Sr2Pb2CuFeO6 (Pnc2): theory against experiment

Volume. In the lab it is 15.34 Å³/atom (diffraction). Calculations give 15.57 Å³/atom with HSE06 and 15.53 Å³/atom with r2SCAN+U.